{"compound": "BrI3Na2Sn", "space_group": "I4mm, No. 107", "method": "DFT (PBEsol)", "formation energy per atom [eV per atom]": -1.01}
{"compound": "CdMg3S3Te", "space_group": "R3m", "method": "N12", "calculated VBM–CBM gap [eV]": 1.78}
{"compound": "BaAl2ZrO6", "space_group": "P21/c", "method": "MACE-MPA-0 (machine-learned potential)", "Voigt–Reuss–Hill shear modulus [GPa]": 62.00, "modulus of elasticity (Hill average) [GPa]": 157.5, "VRH Poisson's ratio": 0.270, "polycrystalline longitudinal elastic wave velocity vl [km/s]": 6.681, "isotropic aggregate VS [km/s]": 3.750, "Debye temperature ΘD from the average sound velocity [K]": 512.4}
{"compound": "Ca2Ga4LaSi4Y", "space_group": "C2/m, No. 12", "method": "r2SCAN+SOC", "remark": "doubtful: it includes the strain energy of another functional's geometry", "formation energy per atom [eV per atom]": -0.62}
{"compound": "Ag2Co5Cu", "space_group": "Cmmm, No. 65", "method": "DFT (PBEsol)", "Voigt–Reuss–Hill shear modulus [GPa]": 64.47, "modulus of elasticity (Hill average) [GPa]": 173.3, "VRH Poisson's ratio": 0.344, "polycrystalline longitudinal elastic wave velocity vl [km/s]": 5.252, "isotropic aggregate VS [km/s]": 2.563, "Debye temperature ΘD from the average sound velocity [K]": 373.0}
{"compound": "Mn5Co", "space_group": "Cmmm", "method": "PET-OMat-S (machine-learned potential)", "lowest Γ-point phonon frequency excluding acoustic modes (imaginary reported as negative) [cm-1]": 158.6}
{"compound": "BaVCl6", "space_group": "R-3", "system": "spins parallel", "method": "r2SCAN meta-GGA", "maximum local spin moment [Bohr magnetons]": 1.026}
{"compound": "SrCa4MgS6", "space_group": "C2/m", "method": "DSH", "calculated VBM–CBM gap [eV]": 4.23}
{"compound": "C5Mo2Ta2Zr", "space_group": "C2/m, No. 12", "method": "PET-OMat-S (machine-learned potential)", "Voigt–Reuss–Hill shear modulus [GPa]": 175.9, "modulus of elasticity (Hill average) [GPa]": 434.2, "VRH Poisson's ratio": 0.234, "polycrystalline longitudinal elastic wave velocity vl [km/s]": 6.998, "isotropic aggregate VS [km/s]": 4.124, "Debye temperature ΘD from the average sound velocity [K]": 606.0}
{"compound": "L10 FePt", "system": "at 2 gigapascals", "method": "HSE03", "calculated VBM–CBM gap [eV]": 0.00}
{"compound": "Ni7Cu3", "space_group": "C2/m", "method": "r2SCAN meta-GGA", "calculated VBM–CBM gap [eV]": 0.00}
{"compound": "Bi2NaO6Ta", "space_group": "R3, No. 146", "system": "R3 ordered phase, 46% dissimilar pairs", "method": "HSE06 hybrid DFT", "volumetric mass density [g/cm^3]": 8.066, "average nearest-neighbor distance [Å]": 2.079, "unit-cell parameter a [Å]": 5.908, "c-axis length [Å]": 29.33}
{"compound": "Al3Cu3Ru4", "space_group": "Cm, No. 8", "system": "biaxially strained by +0.8% in the (001) plane", "method": "PET-OMat-S (machine-learned potential)", "average volume per atom [Å³/atom]": 13.3}
{"compound": "BiS2Tl", "space_group": "R3m, No. 160", "experiment": "BiS2Tl (R-3m): band gap = 0.4 eV", "method": "DD-RSH-CAM", "calculated lowest direct band-gap energy E_dir [eV]": 0.771}
{"compound": "BiIn2S", "space_group": "R-3m, No. 166", "method": "rMS-RPBEl", "remark": "doubtful", "average Fermi velocity [10⁵ m/s]": 7.444}
{"compound": "As2S3", "space_group": "Pnma", "experiment": "As2S3 (P21/c): formation enthalpy = -91.61 kJ/mol (298 K, fluorine bomb calorimetry)", "method": "rev-vdW-DF2", "formation energy per atom [eV per atom]": -0.22}
{"compound": "Br4OW", "space_group": "I4, No. 79", "experiment": "formation enthalpy = -130.1 kcal/mol, or -0.9403 eV/atom (298 K)", "method": "rev-vdW-DF2", "formation energy per atom [eV per atom]": -1.16}
{"compound": "BCrF6In", "space_group": "P1, No. 1", "system": "uud state", "method": "HSE06 hybrid DFT", "magnetic moment [Bohr magnetons per atom]": 0.15}
{"compound": "Ag3Cu3P2S8", "space_group": "P1", "method": "MS0", "remark": "doubtful: it includes the strain energy of another functional's geometry", "formation energy per atom [eV per atom]": -0.21}
{"compound": "SnO", "space_group": "Pmn21", "system": "+2.25% shear strain between [100] and [001]", "method": "r2SCAN+D3(BJ)", "directionally averaged hole effective mass (harmonic mean) [m_e]": 0.722, "E(ε) − E(0) [meV per atom]": 0.873, "τ_shear [GPa]": 0.631}
{"compound": "Cl10CsP2Rb3", "space_group": "Pmm2, No. 25", "method": "r2SCAN meta-GGA", "calculated VBM–CBM gap [eV]": 3.20}
{"compound": "Ba2MoO6Pb", "space_group": "I4/m, No. 87", "method": "optB88-vdW", "remark": "doubtful", "me* [m_e]": 1.85}
{"compound": "Cu2MnSb", "space_group": "Fm-3m, No. 225", "method": "PET-OMat-S (machine-learned potential)", "formation energy per atom [eV per atom]": 0.21}
{"compound": "Cd3Mg4Se5Te2", "space_group": "R3m, No. 160", "method": "HSE06 hybrid DFT", "remark": "doubtful: it includes the strain energy of another functional's geometry", "formation energy per atom [eV per atom]": -0.93}
{"compound": "AuIn", "space_group": "Pnma", "system": "+3.6% uniaxial strain along [100]", "method": "r2SCAN meta-GGA", "near-Fermi-level density of states (DOS, window half-width ≈ 0.2 eV) [states/eV per atom]": 0.304, "tension-positive uniaxial stress [GPa]": 0.388}
{"compound": "F6IRb", "space_group": "R-3m, No. 166", "method": "DFT-LDA", "average volume per atom [Å³/atom]": 16.3}
{"compound": "SSe3SnTa", "space_group": "P3m1, No. 156", "method": "r2SCAN+SOC", "near-Fermi-level density of states (DOS, window half-width ≈ 0.2 eV) [states/eV per atom]": 0.366}
{"compound": "YCuS2", "space_group": "C2/m", "system": "on the lattice of YCuSe2", "method": "r2SCAN meta-GGA", "directionally averaged hole effective mass (harmonic mean) [m_e]": 0.802, "Voigt–Reuss–Hill shear modulus [GPa]": 29.65, "modulus of elasticity (Hill average) [GPa]": 69.83, "VRH Poisson's ratio": 0.177, "polycrystalline longitudinal elastic wave velocity vl [km/s]": 4.415}
{"compound": "Hf2AlO5", "space_group": "Cmcm", "method": "DFT-LDA", "near-Fermi-level density of states (DOS, window half-width ≈ 0.4 eV) [states/eV per atom]": 0.194}
{"compound": "CrMnSi2", "space_group": "P21, No. 4", "method": "DFT (PBEsol)", "average volume per atom [Å³/atom]": 11.5}
{"compound": "Co5Ni2Pd", "space_group": "R3m, No. 160", "method": "r2SCAN meta-GGA", "unit-cell parameter a [Å]": 2.531, "c-axis length [Å]": 49.16, "volumetric mass density [g/cm^3]": 9.470, "average nearest-neighbor distance [Å]": 2.473}
{"compound": "Au6CuFe2", "space_group": "C2/m, No. 12", "method": "WC", "magnetic moment [Bohr magnetons per atom]": 0.72}